[r2SCAN] La2SiO5 (P21/c): bulk over shear modulus = 2.25, longitudinal sound speed = 5.43 km/s, transverse sound speed = 2.87 km/s, mean sound speed = 3.21 km/s, Debye temperature = 390 K, minimum lattice thermal conductivity = 1.0 W/(m K)
[r²SCAN+rVV10] C10H11NO8Zn (P2_1): hole density of states mass = 8.1 m_e, effective density of valence states at 300 K = 5.8e+20 per cm³, distance to the next valence band = 0.00 eV
[r²SCAN+rVV10] anti-Ruddlesden-Popper OSb2Sr4 (I4/mmm): elastic constant (C11) = 98.3 GPa, elastic constant (C12) = 22.0 GPa, elastic constant (C13) = 25.3 GPa, elastic constant (C33) = 70.4 GPa, elastic constant (C44) = 27.3 GPa, elastic constant (C66) = 36.3 GPa
[r²SCAN+rVV10] CeLaRb2Te4 (P2/m): electron mass (along b) = 13 m_e, electron mass (along a) = 33 m_e
[r2SCAN] FeNi4 (I4/m): states at the Fermi level per eV per atom of its element (Fe 3d) = 0.66, states at the Fermi level per eV per atom of its element (Ni 3d) = 0.96
[r2SCAN] Pd12Ga3Sn (P4/mmm): volume = 15.0 Å³ per atom
[r²SCAN shifted to the HSE06 gap] As2Cu3KLi2 (R-3m): refractive index at long wavelengths = 3.47, electronic permittivity = 12.1, refractive index at 589 nm = 3.31, birefringence at long wavelengths = 0.668, birefringence at 589 nm = 0.332, onset of direct absorption at 1 per μm = 0.89 eV
[r2SCAN] In2Mg5Rh (I4/mmm): mean Bader charge (Mg) = 1.42 e, mean Bader charge (Rh) = -4.79 e, mean Bader charge (In) = -1.16 e
[r²SCAN+rVV10] Ge3SeTe2 (P3m1): field gradient Vzz (Se) = -8.71 ×10²¹ V/m², field gradient's asymmetry (Se) = 0.00
[r2SCAN] Sr6Zn2In (Immm): magnetisation = 0.003 T, spin polarisation at Fermi level = 4 %
[r²SCAN+rVV10] Br6OsRb (R-3m): formation energy = -0.68 eV per atom
[r2SCAN] Pt4Zn5Ga2 (P2/m): unscreened plasma energy of free electrons = 5.75 eV, least unscreened plasma energy over polarisations = 5.56 eV, lowest plasmon = 13.15 eV, plasmonic quality −ε1/ε2 at 633 nm = 0.73, sunlight absorbed by an opaque piece = 36 %, daylight through a 10 nm film = 40 %
[r2SCAN] MoSSb2 (C2/m): volume = 24.4 Å³ per atom; vs experimental value: volume 23.48 Å³/atom (diffraction)
[HSE06] Cl9Fe2Rb3 (P-3m1): computed band gap = 3.01 eV
[r²SCAN+U] Mg14ZnNiO16 (Pmmm): distance to the next valence band of its spin = 0.35 eV
[r2SCAN] CoCuGe2Zr2 (P3m1): elastic constant (C11) = 275 GPa, elastic constant (C12) = 111 GPa, elastic constant (C13) = 89.8 GPa, elastic constant (C33) = 218 GPa, elastic constant (C44) = 102 GPa, elastic constant (C14) = 6.1 GPa
[r²SCAN+U] V2O(PO4)2 (Pnma): mean Bader basin volume (V) = 7.0 Å³, mean Bader basin volume (P) = 2.8 Å³, mean Bader basin volume (O) = 15.5 Å³
[r2SCAN] CaIrNP (P4/nmm): mean Bader basin volume (Ca) = 12.8 Å³, mean Bader basin volume (Ir) = 18.3 Å³, mean Bader basin volume (P) = 10.5 Å³, mean Bader basin volume (N) = 18.9 Å³
[r2SCAN] Mg2N3Nb (Cmc2_1): mean Bader basin volume (Mg) = 5.3 Å³, mean Bader basin volume (Nb) = 11.6 Å³, mean Bader basin volume (N) = 18.9 Å³
[r2SCAN] Au11MgSr (C2/m): nearest neighbours (Mg–Au) = 2.73 Å, nearest neighbours (Au–Au) = 2.76 Å, nearest neighbours (Sr–Au) = 3.29 Å
[r²SCAN+rVV10] Cl2Cr2SSe (Pmm2): formation energy = -1.22 eV per atom
[r2SCAN] Au2Cu9Zn (P4/mmm): colour CIELAB (L*) = 86, colour CIELAB (a*) = 3, colour CIELAB (b*) = 11, colour CIELAB (C*) = 12
[r2SCAN] Al3Mn (I4/mmm): reflectance (450 nm) = 63 %, reflectance (550 nm) = 61 %, reflectance (633 nm) = 59 %, reflectance (650 nm) = 59 %
[r2SCAN] CoFe2Pt8 (C2/m): site moments (Fe) = 3.44 μB, site moments (Co) = 2.26 μB